Simulation summary

Q: What does PBE give for Ce2Ir6B3 (P-6m2)?
A: The volume per atom is 14.4 Å3/atom.

Task: estimate the r2SCAN result for B20 CrSi (spin-paired calculation).
Answer: volume per atom 11.8 Å3/atom
In the lab, CrSi (P213) shows a volume of 12.33 Å³/atom (diffraction).

Q: What does r2SCAN give for Pb4CuO5 (C2/m)?
A: The volume per atom is 20.5 Å3/atom.

Task: estimate the r2SCAN result for Li2MnF4 (Cmmm).
Answer: volume per atom 11.0 Å3/atom

Q: What does PBE give for Ni5Si3 (Pbam)?
A: The volume per atom is 11.1 Å3/atom.

Task: estimate the r2SCAN+rVV10 result for CsAgF4 (I4/mcm).
Answer: volume per atom 19.5 Å3/atom

Q: What does r2SCAN give for MnPdGe (Pnma)?
A: The volume per atom is 15.5 Å3/atom.
In the lab, MnPdGe (P-62m) shows a volume of 15.17 Å³/atom (diffraction).

Task: estimate the r2SCAN result for Pb3WO6 (R-3).
Answer: volume per atom 16.6 Å3/atom

Q: What does r2SCAN0 give for calcite-type NaNO3?
A: The volume per atom is 12.0 Å3/atom.
In experiments on it, the volume is 12.48 Å³/atom (293 K, diffraction).

Task: estimate the PBEsol result for Cs3Pb2F11 (I4/mmm).
Answer: volume per atom 22.5 Å3/atom

Q: What does r2SCAN+U give for CoFe2TiO6 (R3)?
A: The volume per atom is 10.3 Å3/atom.

Task: estimate the r2SCAN result for ilmenite FeTiO3.
Answer: volume per atom 10.3 Å3/atom
Experimentally, it has a volume of 10.53 Å³/atom (diffraction).

Q: What does r2SCAN+U give for Hg2FeWO6 (Imm2)?
A: The volume per atom is 13.8 Å3/atom.

Task: estimate the r2SCAN result for LiNiP (P4/nmm).
Answer: volume per atom 13.2 Å3/atom

Q: What does PBE give for BaPd2Sb2 (I4/mmm)?
A: The volume per atom is 25.5 Å3/atom.

Task: estimate the PBE result for cubic perovskite LaTiO3.
Answer: volume per atom 12.4 Å3/atom
Experiment gives it a volume of 12.05 Å³/atom (diffraction).

Task: estimate the r2SCAN+U result for MgCrO4 (Cmcm).
Answer: volume per atom 12.1 Å3/atom
In experiments on MgCrO4 (Cmcm), the volume is 11.78 Å³/atom (diffraction).

Task: estimate the r2SCAN result for CsAu2TaSe4 (P2).
Answer: volume per atom 33.8 Å3/atom

Q: What does r2SCAN+U give for CuCoF6 (C2)?
A: The volume per atom is 10.8 Å3/atom.

Q: What does r2SCAN+U give for FeO (P-1)?
A: The volume per atom is 10.3 Å3/atom.
Experiment gives FeO (R-3m) a volume of 10.05 Å³/atom (10 K, diffraction).

Q: What does r2SCAN give for CsRbTl2F6 (R3)?
A: The volume per atom is 21.2 Å3/atom.

Task: estimate the r2SCAN+rVV10 result for Na3LaBi2 (P-3m1).
Answer: volume per atom 29.3 Å3/atom

Task: estimate the r2SCAN result for MgMn3CoNi3 (R-3m).
Answer: volume per atom 12.4 Å3/atom

Q: What does HSEsol give for KMg4P3 (R-3m)?
A: The volume per atom is 22.8 Å3/atom.

Q: What does r2SCAN0 give for Rb2MgCl4 (I4/mmm)?
A: The volume per atom is 28.6 Å3/atom.

Task: estimate the r2SCAN result for Cs3NaPb4 (Cmcm).
Answer: volume per atom 45.3 Å3/atom
Measurements on it find a volume of 43.46 Å³/atom (diffraction).

Q: What does r2SCAN give for Ba2EuBiO6 (R-3)?
A: The volume per atom is 16.3 Å3/atom.

Task: estimate the r2SCAN+U+rVV10 result for WCl3 (Pm-3m).
Answer: volume per atom 29.4 Å3/atom

Q: What does r2SCAN+rVV10 give for U2PS (R-3m)?
A: The volume per atom is 22.1 Å3/atom.

Q: What does r2SCAN give for Eu2YTaO6 (R-3)?
A: The volume per atom is 14.0 Å3/atom.

Q: What does r2SCAN+U give for CoFeSiO4 (Imma)?
A: The volume per atom is 9.8 Å3/atom.

Q: What does HSE06 give for KLaN2H2 (I4/mcm)?
A: The volume per atom is 16.4 Å3/atom.